Crystal & Symmetry & System & observed & Functional & Cell volume per atom [Å³ per atom] \\
\hline
cubic gallium antimonide & - & (001) plane strained biaxially by +1.2% & - & LAK & 31.1 \\
zinc blende ZnSe & F$\bar{4}$3m, No. 216 & - & volume 22.55 Å³/atom (diffraction) & PBE & 23.5 \\
MgCd3O4 & Pm-3m & - & - & PBEsol & 12.4 \\
B3 beryllium telluride & - & (110) plane strained biaxially by +2.4% & - & GFN1-xTB (tight binding) & 22.2 \\
tetragonal lead titanate & - & (001) plane strained biaxially by -1.6% & unstrained PbTiO3 (P4mm): volume 12.68 Å³/atom (298 K, diffraction) & PBEsol & 13.0 \\
PbGaGeH & P3m1 & - & - & LDA & 17.8 \\
rhombohedral AlBNP & R3m, No. 160 & - & - & PBE+D3 & 11.5 \\
rock salt barium sulfide & - & (001) plane strained biaxially by +1.6% & unstrained BaS (Fm-3m): volume 32.58 Å³/atom (diffraction) & PBEsol & 32.9 \\
β-tin silicon & - & - & Si (Fd-3m): volume 20.02 Å³/atom (298 K, diffraction) & LDA & 14.9 \\
Nb$_2$AlC MAX phase & - & - & - & PBE & 14.6 \\
trigonal NiCuAl & P3m1, No. 156 & - & - & PBE & 12.6 \\
tetragonal ordered AlP$_{0.5}$As$_{0.5}$ & I$\bar{4}$2d, No. 122 & - & - & GFN1-xTB (tight binding) & 21.4 \\
rhombohedral NaNCSe & R3m, No. 160 & - & - & PET-OMAD-S (machine-learned potential) & 21.7 \\
rock salt lutetium monosulfide & - & - & volume 18.82 Å³/atom (diffraction) & PBE & 19.5 \\
NiAs-type SnCu & P6$_3$/mmc, No. 194 & -2% strain applied along the [0001] axis & unstrained SnCu (P63/mmc): volume 19.33 Å³/atom (diffraction) & PBEsol & 18.1 \\
fcc silver & - & - & volume 16.87 Å³/atom (diffraction) & PBEsol & 16.6 \\
antifluorite rubidium selenide & - & P = 1 GPa & Rb2Se (Fm-3m) at ambient pressure: volume 42.97 Å³/atom (diffraction) & PBEsol & 39.5 \\
orthorhombic gallium & Cmce, No. 64 & -1% strain applied along the [100] axis & unstrained Ga (Cmce): volume 19.59 Å³/atom (diffraction) & revPBE+D3(BJ) & 19.3 \\
CuAu-ordered GaAlAs2 & P-4m2 & +0.8% uniaxial strain along [001] & - & GFN1-xTB (tight binding) & 22.9 \\
tetragonal TiAlN$_2$ & P4/mmm, No. 123 & - & - & PBEsol & 8.9 \\
tetragonal Cd$_3$SnTe$_4$ & P4/mmm, No. 123 & - & - & PET-OMAD-S (machine-learned potential) & 27.9 \\
CsCl-type MgAu & - & - & volume 17.48 Å³/atom (diffraction) & PBE & 18.1 \\
cubic ordered Sr$_{0.25}$Ca$_{0.75}$F$_2$ & Pm$\bar{3}$m, No. 221 & - & - & PBEsol & 14.0 \\
alpha-bismuth & - & P = 1 GPa & Bi (R-3m) at ambient pressure: volume 34.99 Å³/atom (4 K, diffraction) & PBEsol & 33.6 \\